DFT results

compound & symmetry & system & functional & result & measured \\
\hline
Ga3AlP4 & I-42m & - & PBEsol, with HSE06's band energies & weighted electron mobility, the mobility times the density-of-states mass to the power 3/2 410 cm²/(V s); electron mobility along c, where the crystal is tetragonal, trigonal or hexagonal 310 cm²/(V s) & - \\
NdSb & Fm-3m & - & r2SCAN+rVV10 & density 6.84 g/cm³; energy above competing phases -262 meV/atom; states at Fermi level 0.11 per eV per atom & - \\
alpha2-Ti3Al & - & - & r2SCAN, with independent particles & film's extinction coefficient k at 193 nm 1.76; film's refractive index n at 193 nm 1.62 & - \\
Th2Cu7Al3 & No. 10 & - & r2SCAN & formation energy -0.4 eV per atom & - \\
Zn2Si2SbAs3 & No. 5 & temperature: 300 & PBEsol & lattice thermal conductivity in its best direction at 300 K by the Boltzmann equation in PBEsol 15.14 W/(m K); mean lattice thermal conductivity with one isotope of each element at 300 K by the Boltzmann equation in PBEsol 14.27 W/(m K); share of the heat-carrying phonons' scattering that is by four-phonon collisions at 300 K by the Boltzmann equation in PBEsol 13.3 %; free path beyond which half of the heat is carried at 300 K by the Boltzmann equation in PBEsol 198.7 nm; lattice thermal conductivity along a at 300 K by the Boltzmann equation in PBEsol 13.35 W/(m K); lattice thermal conductivity along b at 300 K by the Boltzmann equation in PBEsol 13.29 W/(m K) & - \\
Ba4Bi2O & No. 107 & - & HSE06 & lattice thermal conductivity in its best direction at 300 K by the Boltzmann equation in HSE06 1.46 W/(m K) & - \\
TlInS2 & No. 15 & spin polarization neglected & r2SCAN+rVV10 & computed least direct gap 1.76 eV & TlInS2 (monoclinic layered, C2/c): smallest direct gap 2.28 eV (300 K, optical measurements) \\
Na2Ca3I8 & R-3m & - & HSE06 & formation energy -1.7 eV per atom & - \\